Formula	Space group	System	Method	V/N [Å³/atom]	measured
FeCoNi4	Pmm2	-	r²SCAN	10.8	-
L12 Fe3Pt	Pm-3m, no. 221	-	EAM (force field)	11.9	volume = 14.49 Å³/atom (diffraction)
PdZn2	Fm-3m, no. 225	-	LDA	16.1	-
RbK2Bi	Fm-3m, no. 225	-	r²SCAN	40.9	-
CdScGaSe2Te2	C2, no. 5	-	MACE-MPA-0 (machine-learned potential)	32.7	-
CaPtGe	Imm2, no. 44	at 4.5 gigapascals	PBEsol	18.5	CaPtGe (Pnma) at ambient pressure: volume = 19.59 Å³/atom (diffraction)
Sc4N3	Pm-3m, no. 221	-	r²SCAN	13.0	-
BaIrRhO6	P312, no. 149	uniaxial strain ε = +0.5% along [0001]	PBEsol	14.7	-
D019 Fe3Ga	-	uniaxial strain ε = -0.8% along [0001]	PBEsol	11.5	unstrained Fe3Ga (Pm-3m): volume = 12.67 Å³/atom (diffraction)
ZrPt2S3Se3	P3m1, no. 156	-	vdW-DF	23.4	-
monoclinic Cu2SiS3	-	+3% (001) biaxial strain	CHGNet 0.3.0 (machine-learned potential)	18.2	-
HfN2O6F2	P-3m1, no. 164	-	r2SCAN+D3(BJ)	11.7	-